First-principles data

Formula	Space group	experimental value	Method	Average volume per atom [Å3/atom]
PdSe2	Pa-3	PdSe2 (Pbca): volume = 21.20 Å³/atom (diffraction)	r2SCAN meta-GGA	20.2
ScGaO3	C2/m	-	DFT (PBEsol)	11.8
FeCu3	P4/mmm	-	EAM (force field)	11.9
TaW	Cmme	-	DFT (PBEsol)	16.6
ordered Sc0.5Al0.5N	C2/m	-	SevenNet-l3i5 (machine-learned potential)	10.1
ε-Cu3Sn	Pmmn	volume = 14.05 Å³/atom (diffraction)	DFT (PBEsol)	13.9
HfRh3	Pm-3m	volume = 14.96 Å³/atom (diffraction)	SevenNet-0 (machine-learned potential)	15.5
ordered Ge0.75Si0.25O2	C2/m	-	rigid-ion Morse (force field)	9.1
HfZrGe2O8	Pm	-	DFT (PBE)	18.7
Na2Au2TeSe	P4mm	-	PET-MAD-S 1.6 (machine-learned potential)	23.6
LuNbO4	I41/amd	-	DFT (PBE)	14.4
Tl3AsSe2S	Cm	-	r2SCAN meta-GGA	29.4